First-principles data

Measurements on NdFeO3 (Pnma) find a highest zone-centre phonon of 647.5 cm⁻¹ (single crystal, 300 K, polarized Raman). According to r²SCAN+U, NdFeO3 (space group Pnma) (remark: without LO-TO splitting) has a highest optical phonon frequency at Γ of 659 1/cm.
Experimentally, AlSb (F-43m) has a highest zone-centre phonon of 319 cm⁻¹ (infrared reststrahlen reflectivity). According to DFT (r2SCAN), B3 aluminium antimonide (remark: without LO-TO splitting) has a highest optical phonon frequency at Γ of 315 1/cm.
According to r²SCAN+U, NaV3O7 (space group C2) (remark: without LO-TO splitting) has a highest optical phonon frequency at Γ of 890 1/cm.
At the hybrid DFT (HSE06) level, Na2LiInP2 (space group Ibam) (remark: without LO-TO splitting) shows a highest optical phonon frequency at Γ of 399 1/cm.
According to r²SCANh, BaSbO2Cl (space group Cmcm) (remark: without LO-TO splitting) has a highest optical phonon frequency at Γ of 610 1/cm.
At the hybrid DFT (HSE06) level, Sr2Al2O5 (space group Pbca) (remark: without LO-TO splitting) shows a highest optical phonon frequency at Γ of 858 1/cm.
According to r²SCAN+U, beta-Mn2V2O7 (space group C2/m) (remark: without LO-TO splitting) has a highest optical phonon frequency at Γ of 877 1/cm.
In experiments on CrVO4 (Cmcm), the highest zone-centre phonon is 930 cm⁻¹ (powder, Raman spectroscopy). According to DFT (r2SCAN), orthorhombic chromium(III) vanadate (space group Cmcm) (remark: without LO-TO splitting) has a highest optical phonon frequency at Γ of 938 1/cm.
According to r²SCANh, Sr3Ta2O8 (space group R-3m) (remark: without LO-TO splitting) has a highest optical phonon frequency at Γ of 915 1/cm.
At the PBE0 level, CaHf(BO3)2 (space group R-3) (remark: without LO-TO splitting) shows a highest optical phonon frequency at Γ of 1268 1/cm.
According to r²SCAN+rVV10, Ag2CdSiTe3Se (space group Cm) (remark: without LO-TO splitting) has a highest optical phonon frequency at Γ of 380 1/cm.
According to DFT (r2SCAN), Zr11VO24 (space group P1) (remark: without LO-TO splitting) has a highest optical phonon frequency at Γ of 776 1/cm.
At the PBE0 level, Sc2MoO6 (space group P42/mnm) (remark: without LO-TO splitting) shows a highest optical phonon frequency at Γ of 858 1/cm.
At the DFT (r2SCAN) level, Bi2Si3O9 (space group P63/m) (remark: without LO-TO splitting) shows a highest optical phonon frequency at Γ of 1078 1/cm.
At the hybrid DFT (HSE06) level, weberite-type La3TaO7 (remark: without LO-TO splitting) shows a highest optical phonon frequency at Γ of 861 1/cm.
According to HSEsol, MgCdGe2P4 (space group I-4) (remark: without LO-TO splitting) has a highest optical phonon frequency at Γ of 402 1/cm.